Cu3Be2O5 (C2) by r²SCAN+U → volume 9.1 Å³ per atom
Sr2Ga3Si4 (I4/mmm) by DFT-r2SCAN → volume 21.4 Å³ per atom
SrZn2AsP (I4mm) by DFT-r2SCAN → volume 20.9 Å³ per atom
LaYNi2Te5 (C2) by r²SCAN+rVV10 → volume 26.6 Å³ per atom
Nb12WMn3 (Fm-3) by DFT-r2SCAN → volume 17.4 Å³ per atom
Ca4As2Te (I-42d) by DFT-r2SCAN → volume 27.0 Å³ per atom
NiGe3 (R-3m) by DFT-r2SCAN → volume 18.1 Å³ per atom
Cu2VO5 (P-1), ISPIN = 1 by DFT-r2SCAN → volume 11.6 Å³ per atom
Y2ScNi2Bi5 (R-3m) by r²SCAN+rVV10 → volume 25.6 Å³ per atom
gamma-TiCu by DFT-r2SCAN → volume 14.1 Å³ per atom [experiment: volume = 14.22 Å³/atom (diffraction)]
MnGa2Si3 (C2/m) by DFT-r2SCAN → volume 17.4 Å³ per atom
NbWCo2 (P-3) by DFT-r2SCAN → volume 14.1 Å³ per atom
SrMo2O4 (I4_1/amd) by r²SCAN+U → volume 14.5 Å³ per atom
HfGe5 (Cmcm), ISPIN = 1 by DFT-r2SCAN → volume 20.5 Å³ per atom
K3Na2Sr3Nb4Mo4O24 (P4/mmm) by DFT-r2SCAN → volume 12.5 Å³ per atom
PtSi2O6 (C2) by DFT-r2SCAN → volume 12.4 Å³ per atom